DFT results

[MS0] monoclinic F₄In₃K [Pm, #6]: volume per atom = 19.7 Å3/atom
[r2SCAN meta-GGA] orthorhombic O₅Ta₂ [Pmmn, #59], +1.5% biaxial strain parallel to (001): volume per atom = 14.1 Å3/atom; vs observed: unstrained O5Ta2 (Pmmm): volume = 12.73 Å³/atom (diffraction)
[PET-OMat-S (machine-learned potential)] Ga5As2Sb3 [Imm2]: volume per atom = 27.4 Å3/atom
[r2SCAN meta-GGA] monoclinic CdMgS₃Zn [Cc, #9]: volume per atom = 22.4 Å3/atom
[DFT (PBEsol)] orthorhombic Lu₂PRu [Amm2, #38]: volume per atom = 18.9 Å3/atom
[OFR2] hexagonal Pt₅W [P6̄2m, #189], under an applied pressure of 6 GPa: volume per atom = 14.8 Å3/atom
[MACE-MPA-0 (machine-learned potential)] AgZnBi [C2/m]: volume per atom = 23.3 Å3/atom
[r2SCAN+rVV10] hexagonal AsPdY [P6₃mc, #186]: volume per atom = 19.7 Å3/atom
[rev-vdW-DF2] BaSrPH [P63mc]: volume per atom = 29.0 Å3/atom
[rVV10] rhombohedral ordered InSbS₁.₅Se₁.₅ [R3m, #160]: volume per atom = 25.8 Å3/atom
[HSE06 hybrid DFT] tetragonal AgAuSn [I4mm, #107]: volume per atom = 20.0 Å3/atom
[PET-MAD-S 1.6 (machine-learned potential)] tetragonal GeHgIn₂Sr [I4mm, #107]: volume per atom = 26.2 Å3/atom
[vdW-DF2] cubic Pd₃Rh [Pm3̄m, #221]: volume per atom = 16.5 Å3/atom
[PET-MAD-S 1.6 (machine-learned potential)] NbTaAl6 [P4/mmm]: volume per atom = 15.7 Å3/atom
[rSCAN] tetragonal AlAuTa [I4mm, #107]: volume per atom = 16.5 Å3/atom
[HSE06 hybrid DFT] monoclinic N₃Y₂Zr [C2/m, #12]: volume per atom = 13.4 Å3/atom
[SG4] tetragonal Al₂Cu₂NiPtTi₂ [P4̄m2, #115]: volume per atom = 13.5 Å3/atom
[BLYP] Pd2Au [C2/c]: volume per atom = 17.5 Å3/atom
[r2SCAN meta-GGA] NbRuIrCu [Pmmm]: volume per atom = 14.2 Å3/atom
[r2SCAN meta-GGA] rhombohedral ordered Zn₀.₆Hg₀.₄Te [R3m, #160]: volume per atom = 31.2 Å3/atom
[rVV10] hexagonal B₂Co [P6₃/mmc, #194]: volume per atom = 7.8 Å3/atom
[DFT-LDA] rhombohedral IO₃Rb [R3m, #160]: volume per atom = 16.4 Å3/atom; vs observed: IO3Rb (Pm-3m): volume = 18.47 Å³/atom (diffraction)
[r2SCAN+SOC] rhombohedral C₅Mo₂Si₂Ti [R3m, #160], +2% biaxial strain parallel to (0001): volume per atom = 12.1 Å3/atom
[DFT (PBEsol)] cubic HfInRu₂ [Fm3̄m, #225]: volume per atom = 16.3 Å3/atom
[HSE06 hybrid DFT] cubic AgCuSb [F4̄3m, #216], -1.5% biaxial strain parallel to (001): volume per atom = 19.6 Å3/atom
[PBEsol+D3] orthorhombic ordered Ga₀.₅Al₀.₅As₀.₅Sb₀.₅ [Pmm2, #25], under an applied pressure of 1.5 GPa: volume per atom = 25.2 Å3/atom
[HSE06 hybrid DFT] Mg2BiSbO6 [R-3]: volume per atom = 12.5 Å3/atom
[optPBE-vdW] trigonal MoNbZr [P3m1, #156]: volume per atom = 18.7 Å3/atom
[WC] AlBP2 [R3m], at 2 GPa: volume per atom = 15.6 Å3/atom
[MS1] tetragonal BaO₆Sb₂ [P4/mmm, #123], -1% biaxial strain parallel to (001): volume per atom = 14.1 Å3/atom; vs observed: unstrained BaO6Sb2 (P-31m): volume = 15.59 Å³/atom (294 K, diffraction)
[HSE06 hybrid DFT] rhombohedral Cd₆MgSe₃Te₄ [R3m, #160]: volume per atom = 32.3 Å3/atom
[PET-MAD-S 1.6+D3(BJ) (machine-learned potential)] rhombohedral AlH₃Rb₃Sb₃Sc₂ [R3, #146]: volume per atom = 28.7 Å3/atom